First-principles data

## Mg2 Mn2 S1 Se1 Te2 [P4mm]
rev-vdW-DF2 results
remark: not the ground state
E_form: -0.60 eV atom⁻¹

## geikielite (MgTiO₃), at 10 GPa
r²SCAN results
remark: without LO-TO splitting
highest Γ-point phonon frequency: 752 1/cm
experiment: MgTiO3 (R-3) at ambient pressure: highest zone-centre phonon 714 cm⁻¹ (powder, 293 K, Raman spectroscopy)

## Ga2AlSbAs2 [P3m1]
MACE-MPA-0 (machine-learned potential) results
elastic stiffness c44: 24.09 GPa

## Al2 Cu1 [I4/mmm], (001) in-plane biaxial strain of +2.4%
PW91 results
D(E) averaged from about 0.2 eV below to about 0.2 eV above E_F: 0.373 states/eV per atom
average band velocity magnitude at E_F: 10.90 10⁵ m/s

## Ca1 Cu1 O1 S1 [Cmcm]
PBE results
E_form: -1.36 eV atom⁻¹

## Ge2 Hf1 O8 Sn1 [I-4]
MACE-MPA-0+D3(BJ) (machine-learned potential) results
E_form: -2.33 eV atom⁻¹

## Bi1 Cl1 Hg1 Zn1 [P3m1]
LDA results
average volume per atom: 29.6 Å³/atom

## ilmenite-type ZnSnO3 [R-3]
PBEsol results
bulk elastic modulus: 162 GPa

## body-centered cubic K
r²SCAN+D4 results
bulk elastic modulus: 4 GPa
experiment: bulk modulus 3.1 GPa (bcc, 298 K)

## C6 Yb1 [P6₃/mmc], (0001) in-plane biaxial strain of -0.75%
PET-OMat-S (machine-learned potential) results
average volume per atom: 9.9 Å³/atom

## Si1 Ti1 [P6₃/mmc]
PBE results
bulk elastic modulus: 107 GPa

## Mo3 Nb1 S8 [Pmm2], (010) in-plane biaxial strain of +1.2%
GFN1-xTB (tight binding) results
remark: doubtful: it relaxed to a cell whose proportions differ from the given one's by over 8%
D(E) averaged from about 0.4 eV below to about 0.4 eV above E_F: 0.323 states/eV per atom
elastic strain energy: 2.934 meV atom⁻¹
average in-plane stress (tensile positive): 2.005 GPa

## HfSe2, sheet, on the lattice of NbSe2
PBE results
E_vac − E_F: 5.05 eV

## As1 In6 Sb5 [Cm]
MACE-MPA-0 (machine-learned potential) results
bulk elastic modulus: 42 GPa

## Mo3 Re1 S8 [P-6m2]
PBE+D3(BJ) results
cell length a: 3.145 Å
c-axis length: 23.99 Å
density: 5.905 g/cm³
mean NN distance: 2.399 Å

## Mn1 Ni1 O4 Sn1 [Imma]
r²SCAN results
net spin moment: 0.00 μB/atom

## BaB2ZrO6 [R-3]
PBEsol results
cell length a: 5.172 Å
c-axis length: 16.86 Å
density: 4.414 g/cm³
mean NN distance: 1.587 Å
minimum first-shell distance around Zr: 2.080 Å
maximum distance from Zr to its first-shell neighbors: 2.080 Å

## O3 Pb1 Zr1 [P4mm], (100) in-plane biaxial strain of +0.75%
PBE results
calculated minimum vertical band gap: 2.714 eV

## TiZrO4 [P-4m2]
TPSS results
calculated minimum vertical band gap: 2.592 eV
experiment: TiZrO4 (alloy, Pbcn): band gap 3.65 eV (diffuse reflectance at room temperature)

## S1 Si1 Zn3 [P3m1]
MACE-MPA-0 (machine-learned potential) results
average volume per atom: 19.8 Å³/atom

## N2 Si1 Zn1 [P3m1], uniaxially strained by +1.6% along [1-100]
PET-OMAD-S (machine-learned potential) results
remark: without LO-TO splitting
highest Γ-point phonon frequency: 996 1/cm

## Al1 O4 Ta1 [I-4m2]
r²SCAN results
remark: doubtful: it includes the strain energy of another functional's geometry
E_form: -3.17 eV atom⁻¹

## Al1 La2 O6 Sc1 [P4/mmm], at 6 GPa
rSCAN results
calculated minimum vertical band gap: 3.333 eV

## Sr3CdMn4O8 [Pmmm]
PBE+U results
net spin moment: 1.10 μB/atom